1. alpha-nickel molybdate, +2.4% equibiaxial strain in (001): HISS hole effective mass (harmonic mean over directions) 1.302 m_0, largest local spin magnetic moment μ_spin 1.780 μB [experimental value: unstrained NiMoO4 (C2/m): ordered moment 1.45 μB (for Ni, 1.5 K, neutron powder diffraction)]
2. Mg2 Pb2 S1 Se3 (P4mm, tetragonal), +1.5% equibiaxial strain in (110): r2SCAN hole effective mass (harmonic mean over directions) 0.287 m_0, ΔE vs. the undeformed cell 3.798 meV per atom, ⟨σ∥⟩ (tension positive) 1.594 GPa
3. Br3 C2 N1 (P2₁/c, monoclinic), 1.5 GPa: rVV10 (remark: doubtful) hole effective mass (harmonic mean over directions) 2.094 m_0
4. MgPbMn2Te4 (R3m): r2SCAN (remark: not the ground state) hole effective mass (harmonic mean over directions) 0.362 m_0, largest local spin magnetic moment μ_spin 4.623 μB
5. AuRhO2 (R-3m): BLYP hole effective mass (harmonic mean over directions) 2.219 m_0
6. Ge1 Pb2 S1 Sn2 Te4 (Imm2, orthorhombic): PBEsol hole effective mass (harmonic mean over directions) 0.084 m_0
7. Cd1 Cu2 S2 Se2 Si1 (C2, monoclinic), sheared by +0.75% between the [100] and [010] axes: PBEsol+D3(BJ) hole effective mass (harmonic mean over directions) 0.336 m_0
8. AgHgSI (Pmma), +0.8% biaxial strain in the (001) plane: LMBJ hole effective mass (harmonic mean over directions) 1.643 m_0
9. N5 O2 Ta2 Y3 (I4/mmm, tetragonal), 5 GPa: PBEsol (remark: doubtful: the gap is so narrow that the bands may be inverted) hole effective mass (harmonic mean over directions) 0.147 m_0
10. Ba1 Hf2 O6 Sr1 (P4/mmm, tetragonal): r2SCAN (remark: doubtful) hole effective mass (harmonic mean over directions) 1.258 m_0
11. Al1 Na1 Se4 Si1 (I4̄, tetragonal): PBEsol (remark: doubtful) hole effective mass (harmonic mean over directions) 1.307 m_0
12. ScZn2SbO6 (R3): HSE12s (remark: doubtful) hole effective mass (harmonic mean over directions) 3.624 m_0
13. Ag1 F6 Na2 Tl1 (R3, rhombohedral), 2.5 GPa: PBEsol (remark: doubtful) hole effective mass (harmonic mean over directions) 6.782 m_0
14. lithium aluminum selenide (I4̄2d, tetragonal): TASK hole effective mass (harmonic mean over directions) 0.685 m_0
15. C₃H₁₂GaN (R3m, rhombohedral): HSE06+D3(BJ) (remark: doubtful) hole effective mass (harmonic mean over directions) 2.354 m_0
16. Ca3 Ge1 O5 (P4̄3m, cubic), cell parameters taken from Sr₃GeO₅: PBEsol (remark: doubtful) hole effective mass (harmonic mean over directions) 2.446 m_0